Computed values

La3AgNiO6 [#167] | r2SCAN | maximum local magnetic moment: 1.61 μ_B | saturation magnetic polarisation J_s: 0.00 T | E(lowest non-FM order) − E(FM): -1 meV per magnetic atom
LiNi2ScO4 [#65] | r²SCAN+U | maximum local magnetic moment: 1.66 μ_B | saturation magnetic polarisation J_s: 0.00 T | E(lowest non-FM order) − E(FM): -117 meV per magnetic atom
Zr6FeSb2 [#189] | r2SCAN | maximum local magnetic moment: 2.03 μ_B | saturation magnetic polarisation J_s: 0.00 T | magnitude of the spin polarisation of the Fermi-level density of states: 0.0 % | E(lowest non-FM order) − E(FM): -5 meV per magnetic atom
Eu2H2ICl [P4/nmm] | r2SCAN | maximum local magnetic moment: 6.72 μ_B | saturation magnetic polarisation J_s: 1.23 T | magnitude of the spin polarisation of the Fermi-level density of states: 100 % | E(lowest non-FM order) − E(FM): 2 meV per magnetic atom
HgCoF8 [#12] | r²SCAN+U | maximum local magnetic moment: 2.27 μ_B | saturation magnetic polarisation J_s: 0.25 T | magnitude of the spin polarisation of the Fermi-level density of states: 87 % | E(lowest non-FM order) − E(FM): 2 meV per magnetic atom
Ga3CrTe5 [P3m1] | r²SCAN+rVV10 (remark: the magnetic order is undecided) | maximum local magnetic moment: 3.19 μ_B | saturation magnetic polarisation J_s: 0.13 T | E(lowest non-FM order) − E(FM): 0.0 meV per magnetic atom
ZnFeO2 [#12] | r²SCAN+U | maximum local magnetic moment: 3.40 μ_B | saturation magnetic polarisation J_s: 0.00 T | E(lowest non-FM order) − E(FM): -11.3 meV per magnetic atom
KTiSe2 [#166] | r2SCAN (remark: the magnetic order is undecided) | maximum local magnetic moment: 0.85 μ_B | saturation magnetic polarisation J_s: 0.00 T | magnitude of the spin polarisation of the Fermi-level density of states: 0.0 % | E(lowest non-FM order) − E(FM): -1 meV per magnetic atom
Ba2CuSbO6 [#225] | r2SCAN | maximum local magnetic moment: 0.90 μ_B | saturation magnetic polarisation J_s: 0.00 T | magnitude of the spin polarisation of the Fermi-level density of states: 0.0 % | E(lowest non-FM order) − E(FM): -75 meV per magnetic atom
Mn2AlNbO6 [#146] | r²SCAN+U | maximum local magnetic moment: 4.18 μ_B | saturation magnetic polarisation J_s: 0.00 T | E(lowest non-FM order) − E(FM): -31.7 meV per magnetic atom
strontium ferrate(IV) [#166] | r2SCAN | maximum local magnetic moment: 3.51 μ_B | saturation magnetic polarisation J_s: 0.61 T | magnitude of the spin polarisation of the Fermi-level density of states: 100 % [experimental value: SrFeO3 (Pm-3m): saturation moment per atom 0.7 μB (in a saturating field, 4 K, pulsed-field magnetization along [111]); SrFeO3 (cubic perovskite, Pm-3m): ordered moment 2.7 μB (for Fe, 77 K, stoichiometric, helical order)]
Co8N [P4/mmm] | r2SCAN | maximum local magnetic moment: 2.08 μ_B | saturation magnetic polarisation J_s: 1.74 T | magnitude of the spin polarisation of the Fermi-level density of states: 75 % | E(lowest non-FM order) − E(FM): 22.1 meV per magnetic atom